Calculated properties

At the PBE+D3 level, the (11-20) ordered AlP0.2As0.8 surface in R3m (8.0 Å slab) (remark: doubtful: it includes the strain energy of another functional's geometry) shows a γ_surf of 0.92 J m⁻².
At the LDA level, the (010) Lu1 O4 Ta1 surface in Pc (15.1 Å slab) (remark: doubtful) shows a γ_surf of 1.13 J m⁻².
At the PBE level, Co1 Cu2 Ni5 in Pm (remark: doubtful: it includes the strain energy of another functional's geometry) shows a formation energy referenced to the R-3m phases of Ni3Cu and Co3Cu of 3.807 meV atom⁻¹.
According to Tersoff (force field), diamond cubic Si in Fd-3m has an average volume per atom of 20.0 Å^3/atom. Experimentally, it has a volume of 20.02 Å³/atom (298 K, diffraction).
At the HSE06@PBE level, NaLiCO3 in C2/m shows a computed energy gap of 6.26 eV.
According to PBE, Cr substituting for Mn (CrMn) (site 1 of 2) in Bi1 Mn2 O6 Sb1 in R3 (on 1 of 6 sublattice sites) has a total magnetic moment per cell of 23 μB and a maximum site-projected spin moment of 3.804 μB.
At the r2SCAN+rVV10 level, Ge1 Hf1 in P-3m1 shows a near-Fermi-level density of states (DOS, window half-width ≈ 0.4 eV) of 0.572 states/eV per atom.
According to PBEsol, the (11-20) Ag1 Co1 surface in P-6m2 (8.0 Å slab) has a γ_surf of 1.20 J m⁻².
According to LDA, a sheet of VSeTe in P-3m1 (2 layers) has a net magnetic moment μ of 0.29 μ_B/atom.
According to PBEsol, a (001) film of MgAg2 (about 10 Å thick ({0001} on the underlying hexagonal axes), with Sn for the outermost Ag) has a computed energy gap of 0.00 eV.
According to LDA, a free-standing 2D crystal of β-ZrNI (2 layers thick) has a computed energy gap of 0.62 eV.
At the EAM (force field) level, FeCoNi in Imm2 shows an average volume per atom of 11.2 Å^3/atom.
At the r2SCAN level, the (001) Ti surface in Fm-3m (10.1 Å slab) shows a near-Fermi-level density of states (DOS, window half-width ≈ 0.2 eV) of 1.865 states/eV per atom.
At the HSE06@PBE level, Hg1 K2 O2 in I4/mmm shows a computed energy gap of 3.60 eV.
According to PBEsol, the (0001) Mg3 Sn1 surface in P6_3/mmc (5.2 Å slab) has a γ_surf of 0.61 J m⁻².
According to r2SCAN, fluorite-type NbH2 has a near-Fermi-level density of states (DOS, window half-width ≈ 0.4 eV) of 0.347 states/eV per atom.